## Gd2O3 (Ia-3)
r2SCAN results
average volume per atom: 15.8 Å³ per atom
measured: volume = 15.70 Å³/atom (diffraction)

## La3SbO7 (Cmcm), (100) surface, ending in La over 3 O, from the bulk band edges
r2SCAN results
electron affinity: -0.60 eV

## HfTi3C4 (210) surface (#221), terminated by Ti2C2 over HfTiC2 and, on the other side, terminated by HfTiC2 over Ti2C2
r2SCAN results
mean surface excess energy per unit area: 2.71 J m⁻²
average isotropic surface stress (positive = tensile): 0.9 N/m

## Hf3ZrO8 (P1), N on O's site, site 1a at 0.81 0.75 0.74
r2SCAN with HSE06 band edges results
E(3+/2+) - E_VBM: 1.02 eV
E_CBM - E(3+/2+): 4.76 eV
E(0/1−) - E_VBM: 1.63 eV
E_CBM - E(0/1−): 4.15 eV